Simulation summary

HSE06@PBE predicts that ordered ZnGe₀.₅Si₀.₅N₂ (No. 7) has a computed maximum bandgap in the neighbourhood of the Fermi energy of 3.926 eV and a computed highest occupied to lowest unoccupied eigenvalue gap of 3.926 eV.
PET-OMat-S (machine-learned potential) predicts that the (100) surface of Cs2ZrPAs (Immm) (7.8 Å film) has a surface energy γ of 0.24 J m-2.
When AgSbS2 (Cc) is measured, the volume is 23.17 Å³/atom (diffraction). MACE-MPA-0 (machine-learned potential) gives AgSbS2 (C2/c) a cell volume per atom of 22.8 A^3/atom.
PET-OMat-S (machine-learned potential) gives a (112̄0)-oriented Y₃In₂N₅ surface (No. 166) (6.9 Å thin film) a surface energy γ of 1.70 J m-2.
DFT (PBEsol) predicts that a (0 1 0)-oriented AgBiO₂ surface (No. 12) (5.3 Å thin film) has an ionisation energy of 4.82 eV.
DFT (PBEsol) gives Ta substituting for Zr (site 2 of 2) in ordered Hf₀.₅Zr₀.₅H₂ (No. 74) (1 in every 4 substituted) an electronic density of states near the Fermi level (within about 0.4 eV) of 0.282 states/eV per atom.
mBJ gives In substituting for Ge (site 2 of 3) in Ge3Si3N8 (Cc) (1 in 6) a maximum atom-resolved spin moment of 0.284 μ_B.
DFT (PBE) predicts that a (0 0 1)-oriented CoNiAs₂ surface (No. 58) (5.4 Å thin film) has a surface energy γ of 1.16 J m-2.
PBEsol+D3 predicts that a (112̄0)-oriented InAl₂BP₄ surface (No. 156) (7.5 Å thin film) has a computed min. direct gap of 1.363 eV.
DFT (PBE) gives Ba₂TiPbO₆ (No. 99) (remark: doubtful) a relative permittivity εr (electronic contribution, averaged over directions) of 5.860 and a static refractive index n(0) averaged over directions of 2.421.
Experiment gives GaSe (P-6m2) an ionisation energy of 5.4 eV (ultraviolet photoemission in ultrahigh vacuum). r2SCAN+D3(BJ) predicts that a sheet of gamma-GaSe (R3m) (1 layer) has an ionisation energy of 6.08 eV.
DFT (PBE) gives a (0 1 0)-oriented SrSnS₃ surface (No. 62) (5.8 Å thin film) (remark: doubtful: it includes the strain energy of another functional's geometry) a surface energy γ of 0.36 J m-2.
r2SCAN meta-GGA gives La₄Ag₈MgIn₃ (No. 221) (remark: doubtful: the cell and its end members may not have kept one structure) a LaAg₂In–LaAg₂Mg mixing energy (Fm3̄m endmembers as reference) of 3.329 meV per atom.
DFT-LDA predicts that F substituting for O (next to 2 Si) in TiSi2O6 (C222) (4.17% F) has a mean distance between the dopant and its 2 nearest neighbours of 1.752 Å and a volumetric strain based on volume per atom of -10.36 %.
Experiment gives Se (P3221) a band gap of 1.8 eV (grey (trigonal)). mBJ predicts that trigonal Se (No. 154) has a computed maximum bandgap in the neighbourhood of the Fermi energy of 0.767 eV and a computed highest occupied to lowest unoccupied eigenvalue gap of 0.767 eV.
DFT (PBEsol) gives a neutral Sn vacancy (site 2 of 2) in SnSiC2 (P3m1) (32-atom cell) an avg. 1NN radial relaxation around the defect (+ outward, − inward) of 0.061 Å and a largest host-atom relaxation distance of 0.077 Å.
PET-OMat-S (machine-learned potential) predicts that a (0 0 1)-oriented rutile HfO₂ surface (8.0 Å thin film) has a surface energy γ of 1.97 J m-2.
DFT (PBEsol) predicts that a neutral S vacancy in Pt2SSe3 (Cm) (36-atom cell, from the pure elements) (remark: doubtful: it includes the strain energy of another functional's geometry) has a formation enthalpy of 2.12 eV.
rev-vdW-DF2 gives a (1 1 0)-oriented WGeSi surface (No. 107) (4.6 Å thin film) a work function φ of 4.77 eV.
r2SCAN meta-GGA predicts that Se substituting for Br in CdSbS₂Br (No. 12) (Se doping level: 25%) has a computed maximum bandgap in the neighbourhood of the Fermi energy of 1.102 eV and a computed highest occupied to lowest unoccupied eigenvalue gap of 0.556 eV.
DFT (PBEsol) gives a (010) film of W2GeSi3 (about 12 Å thick ({110} on the underlying tetragonal axes), with Hf for the outermost Ge) an electronic density of states near the Fermi level (within about 0.2 eV) of 0.666 states/eV per atom.
DFT-LDA predicts that a nanosheet of Bi₃SbSe₃Te₃ (No. 6) (2-layer slab) has an electron effective mass m* of 0.10 m_0.
r2SCAN meta-GGA gives a (112̄0)-oriented ordered Zn₀.₅Hg₀.₅S₀.₅Te₀.₅ surface (No. 156) (8.6 Å thin film) an avg. NN distance rNN of 2.416 Å, a slab thickness d between the centres of the outermost atoms of 6.943 Å and a smallest interatomic separation of 2.243 Å.
DFT (PBE) gives ordered GaP₀.₆As₀.₄ (No. 119) a cell volume per atom of 21.9 A^3/atom.